Simulation summary

r²SCAN predicts that KCaSb (#194) has a magnetization M of 0.0 Bohr magnetons per atom.

r²SCAN gives SrEuAs (I4/mmm) a D_calc of 5.71 g cm⁻³, an energy above the convex hull of competing phases of 32 meV/atom, an atomization energy per atom of 3.41 eV/atom and a DOS(E_F) of 0.34 per eV per atom.

r²SCAN+rVV10 gives TmBi2O4Br (#123) a cell volume per atom of 17 Å3/atom. As measured, it has a volume of 16.95 Å³/atom (diffraction).

PBE predicts that Nb3S5 (#1) has a formation energy of -1.2 eV/atom.

PBE gives Li2WO4 (#227) a theoretical energy gap of 4.7 eV. Measurements on Li2WO4 (R-3) find an optical gap of 4.1 eV (direct allowed Tauc fit, UV-Vis Kubelka-Munk Tauc plot).

r²SCAN+D4, harmonic predicts that LiAuCl2 (#166) has a lowest zone-centre optical mode frequency calculated with r2SCAN (negative if imaginary) of 90 cm-1, a highest Γ-point phonon frequency without LO-TO splitting (r2SCAN) of 344 cm-1, a lowest cell-doubling phonon frequency (r2SCAN, negative if imaginary) of 16 cm-1, a phonon ω_min (r2SCAN, negative if imaginary, else 0) of 0 cm-1, an ω_max (r2SCAN) of 402 cm-1 and an average phonon frequency (r2SCAN) of 180 cm-1.

r²SCAN predicts that SrCdSn (#186) has a D_calc of 6.03 g cm⁻³, an atomization energy per atom of 2.67 eV/atom and a DOS(E_F) of 0.05 per eV per atom.

r²SCAN gives LaCuO(BO3) (P-6) a formation energy of -2.5 eV/atom.

HSE06 predicts that LaZnNTe (#186) has a theoretical energy gap of 2.9 eV.

PBE predicts that cubic antiperovskite Sr3PbN has a magnetization M of 0.0 Bohr magnetons per atom.

vdW-DF-cx predicts that BiAsP2Se6 (#1) has a magnetization M of 0.0 Bohr magnetons per atom.

r²SCAN+U predicts that TiOF (#33) (remark: the magnetic order is undecided) has a magnetization M of 0.3 Bohr magnetons per atom.

r²SCAN predicts that Zn2(BO3)Br (#167) has a D_calc of 3.38 g cm⁻³, an energy above the convex hull of competing phases of 23 meV/atom and an atomization energy per atom of 4.57 eV/atom.

PBE predicts that NaInS2 (#227) has a D_calc of 3.93 g cm⁻³, an energy above the convex hull of competing phases of 14 meV/atom and an atomization energy per atom of 3.25 eV/atom.

r²SCAN gives Nb2V3MoFe3 (#74) a D_calc of 7.96 g cm⁻³, an energy above the convex hull of competing phases of 91 meV/atom, an atomization energy per atom of 5.19 eV/atom and a DOS(E_F) of 0.75 per eV per atom.

r²SCAN predicts that ScPa3S4 (#221) has a G-modulus of 49 GPa and a tensile modulus of 130 GPa.